Computed values

Mo2CoNi (Pmmm); LDA; density of states within about 0.2 eV of the Fermi level 0.770 states/eV per atom; mean Fermi velocity 3.737 10⁵ m/s
γ-CuBr(110) (F-43m), t_film = 8.1 Å; MACE-MPA-0 (machine-learned potential); surface energy 0.04 J/m²
NbTi3O8 (Cmmm); r²SCAN; lattice constant a 6.570 Å; lattice constant b 6.618 Å; lattice constant c 5.974 Å
PbCdSe2 (P4/mmm); MACE-MPA-0 (machine-learned potential); volume 26.9 Å³ per atom
wurtzite InN (P6_3mc); LDA; volume 15.3 Å³ per atom; vs measured: volume 15.39 Å³/atom (diffraction)
CO2, thin film exposing the (0001) face, t ≈ 8 Å, outermost O atoms replaced with S; PBEsol; calculated smallest direct gap 2.565 eV
alpha-quartz SiO2 (P3221), (0001) surface, 9.1 Å film; r2SCAN+D3(BJ) (remark: doubtful: it includes the strain energy of another functional's geometry); surface energy 2.65 J/m²; vs measured: SiO2 (quartz, P3121): mean surface energy 0.78 J/m² (powder)
In3PAsSb(010) (Cm), t_film = 4.4 Å; PW91; electron affinity 3.56 eV
WMo3Se2Te6 (P3m1), substitutional antimony on the tellurium site (site 4 of 6), 1-in-18 replacement; rev-vdW-DF2; lattice constant a 3.473 Å; lattice constant c 27.49 Å; mean distance from the doped site to its 3 nearest neighbours 2.776 Å; change in volume per atom -0.615 %
CsCdBr3 (P6_3/mmc), substitutional silver on the cadmium site, 1-in-6 replacement; PET-OMat-S (machine-learned potential); substitution energy 1.93 eV
rutile GeO2 (P42/mnm), (001) surface, 8.7 Å film; PBE; electron affinity 6.55 eV
K2TaNbO6 (P4/mmm), neutral missing oxygen atom (next to 2 Ta), 40-atom host supercell; r²SCAN; calculated widest gap near the Fermi level 2.216 eV; calculated gap between filled and empty levels 0.000 eV; vs measured: undoped KTa0.5Nb0.5O3 (alloy): band gap 3.6 eV
GeP (C2/m); HSE06; calculated band gap 0.81 eV; vs measured: band gap 0.9 eV
TaSiC2(10-10) (P6_3mc), t_film = 5.5 Å; PBEsol; surface energy 1.90 J/m²
ordered Ge1.5Si1.5N4 (R-3m), neutral missing silicon atom (6-fold site), 28-atom host supercell; LDA (remark: doubtful: the moment doesn't fit the electron count, so bands are partly filled on this k-mesh); net spin moment of the cell 2.381 μB; largest spin moment on one atom 0.233 μB
hexagonal close-packed Ir(0001), t_film = 6.7 Å; PBE; work function 5.67 eV; vs measured: Ir (phase not stated): work function 5.4 eV (Richardson work function, thermionic emission)
Li4Ga4Al2SnGe (Cm); PBEsol; mean distance from Ge to its 7 nearest neighbours 2.686 Å; mean distance from Sn to its 7 nearest neighbours 2.795 Å
Pt2Al3 (P-3m1), substitutional germanium on the aluminum site (11-fold site), 1-in-18 replacement; PBE; density of states within about 0.4 eV of the Fermi level 0.190 states/eV per atom
K2PtH4(100) (I4/mmm), t_film = 14.2 Å; LDA (remark: doubtful: it includes the strain energy of another functional's geometry); surface energy 0.34 J/m²
Ga4AlAsP2Sb2 (Cm); PET-OMAD-S+D3(BJ) (machine-learned potential); shear modulus (Hill average) 35.57 GPa; Young's modulus (Hill average) 90.80 GPa; highest zone-centre vibration of the computed cell 421.7 cm⁻¹; energy of mixing from Ga4AlAs3Sb2 and Ga4AlP3Sb2 in the Cm structure 3.101 meV/atom
LiFeAs, (100) film, about 8 Å thick, with Ag for the outermost Li; PBE; magnetic moment 0.51 μB per atom
W4S3O5 (Cm), nanosheet, 2 ML; MACE-MPA-0+D3(BJ) (machine-learned potential); cleavage energy 0.12 J/m²
ordered Zr0.5Ti0.5N (R-3m), substitutional hafnium on the zirconium site, 1-in-7 replacement; PBEsol; density of states within about 0.4 eV of the Fermi level 0.392 states/eV per atom
NaBiAsBr (R3m), nanosheet, thickness 1 layer; PBE+D3(BJ); calculated band gap 0.43 eV
Co, (111) film, about 14 Å thick, with Ni for the outermost Co; PBE; density of states within about 0.2 eV of the Fermi level 1.247 states/eV per atom; spin polarisation near the Fermi level -74.94 %; largest spin moment on one atom 1.706 μB
SiGe5N8 (R-3m); PBE; hole mass (harmonic mean over directions) 0.776 m_e
BiSb3(11-20) (R3m), t_film = 6.6 Å; PBE+D3; calculated band gap 0.24 eV
Si3Ge2Sn (P3m1), neutral Sn vacancy, 24-atom cell, from the pure elements; LDA (remark: doubtful: it includes the strain energy of another functional's geometry); formation energy 1.82 eV
ordered Sn0.25Ge0.75(11-20) (P3m1), 4.2 Å film with H-terminated surfaces; PBEsol; ionization energy 5.34 eV
TiSnSe4 (P-3m1), neutral titanium interstitial, supercell size: 24 atoms, reference: pure elements; PBE+D3(BJ); formation energy -1.87 eV
Ga3Al2Sb5 (Cm), neutral Al-on-Ga antisite (site 3 of 3), 30-atom cell; PBE; calculated widest gap near the Fermi level 0.390 eV; calculated gap between filled and empty levels 0.390 eV; vs measured: Al0.4Ga0.6Sb (alloy, F-43m): band gap 1.16 eV (300 K, cast ingot, p-type 8.6e17 to 2.8e18 cm-3, optical)
W2MoN3 (P-6m2), substitutional tantalum on the tungsten site, 1-in-8 replacement; PBEsol; density of states within about 0.4 eV of the Fermi level 0.437 states/eV per atom